## Ti3TaC3 (space group Cmcm), biaxial ε∥ = +1.6%, (010) plane
DFT-HSE06 results
volume: 11.7 Å³ per atom

## AgAu2PSe4 (space group I-42m)
WC results
volume: 24.3 Å³ per atom

## MoCuAl2 (space group P4/mmm), biaxial ε∥ = +1.2%, (100) plane
DFT-PBEsol results
volume: 13.9 Å³ per atom

## YbFCl (space group P4/nmm), at a pressure of 3 GPa
DFT-r2SCAN results
remark: doubtful: two programs disagree under PBEsol
volume: 15.1 Å³ per atom

## CuH4WNTe4 (space group I-4)
r2SCAN+D3(BJ) results
volume: 20.6 Å³ per atom

## C15 PuPt2
DFT-r2SCAN results
volume: 19.0 Å³ per atom
observed: volume = 18.53 Å³/atom (diffraction)

## TiNi6Si (space group P4/mmm)
DFT-r2SCAN results
volume: 10.9 Å³ per atom

## BaCaSnBiO6 (space group F-43m), at a pressure of 6 GPa
OFR2 results
volume: 14.3 Å³ per atom

## TaRu (space group P4/mmm), uniaxially strained by +1.5% along [001]
DFT-r2SCAN results
volume: 15.8 Å³ per atom
observed: unstrained TaRu (P4/mmm): volume = 15.79 Å³/atom (diffraction)

## Ta5W4 (space group P-3m1)
DFT-PBEsol results
volume: 16.7 Å³ per atom

## ScB3N4 (space group P-43m)
SCAN results
volume: 7.8 Å³ per atom

## C18H12N6NiS4 (space group P-1), at a pressure of 2 GPa
r2SCAN+D3(BJ) results
volume: 11.1 Å³ per atom
observed: C18H12N6NiS4 (P-1) at ambient pressure: volume = 12.44 Å³/atom (100 K, diffraction)

## ZrRuCoGe (space group P-43m)
MACE-MPA-0 (machine-learned potential) results
volume: 14.7 Å³ per atom

## SnTi3C2Se2 (space group P3m1)
DFT-r2SCAN results
volume: 15.6 Å³ per atom

## La3Cu (space group Pnma), biaxial ε∥ = +0.75%, (001) plane
DFT-r2SCAN results
volume: 31.7 Å³ per atom

## Au5Cu3 (space group P4/mmm)
HSEsol results
volume: 14.9 Å³ per atom